DFT results

* LiCu3Al4Te8 [P-4], light: 520, lifetime: 1, gap: HSE06, bands: semilocal, shift: -0.05: HSE06, with r²SCAN's spin-orbit correction and a shift set by hand (remark: with an input set by hand) theoretical absorber band gap in the cell 2.16 eV
* SnPb5O8 [P2/m, no. 10], light: 450, lifetime: 1, gap: HSE06, bands: semilocal: HSE06, with r²SCAN's spin-orbit correction theoretical absorber band gap in the cell 2.38 eV
* Sn6PbGeS8 [R3, no. 146], light: lamp, lifetime: 1, gap: HSE06, bands: semilocal: HSE06, with r²SCAN's spin-orbit correction theoretical absorber band gap in the cell 1.18 eV
* Ba3CdZnSc2As2O5 [I-4m2], light: sun, lifetime: 1, gap: HSE06, bands: semilocal: HSE06, with r²SCAN's spin-orbit correction theoretical absorber band gap in the cell 1.46 eV
* GaNa3As2 [Ibam, no. 72], light: sun, lifetime: 1, gap: G0W0, bands: semilocal: G0W0 from r²SCAN, with r²SCAN's spin-orbit correction theoretical absorber band gap in the cell 1.64 eV
* SbI2Cl [Pnma, no. 62], light: 405, lifetime: 1, gap: HSE06, bands: semilocal: HSE06, with r²SCAN's spin-orbit correction theoretical absorber band gap in the cell 2.93 eV
* Bi2AcNa2KSe6 [C2/m, no. 12], light: 520, lifetime: 1, gap: HSE06, bands: semilocal: HSE06, with r²SCAN's spin-orbit correction theoretical absorber band gap in the cell 2.00 eV
* Ga3As2P [Imm2, no. 44], light: lamp, lifetime: 1, gap: HSE06, bands: semilocal: HSE06, with r²SCAN's spin-orbit correction theoretical absorber band gap in the cell 1.64 eV
* RhPS [Pca2_1, no. 29], light: 405, lifetime: 1, gap: G0W0, bands: semilocal: G0W0 from r²SCAN, with r²SCAN's spin-orbit correction theoretical absorber band gap in the cell 2.08 eV
* Cs2PtI6 (cesium hexaiodoplatinate) [Fm-3m, no. 225], light: sun, lifetime: 1, gap: HSE06, bands: semilocal: HSE06, with r²SCAN's spin-orbit correction theoretical absorber band gap in the cell 1.06 eV [observed: optical gap = 1.3 eV (powder, UV-vis-NIR with integrating sphere)]
* CdMgCa2As2I2 [P3m1, no. 156], light: 450, lifetime: 1, gap: HSE06, bands: semilocal: HSE06, with r²SCAN's spin-orbit correction theoretical absorber band gap in the cell 1.92 eV
* Nb6Mg3O11 [P-3m1, no. 164]: HSE06, with r²SCAN's spin-orbit correction theoretical absorber band gap in the cell 1.20 eV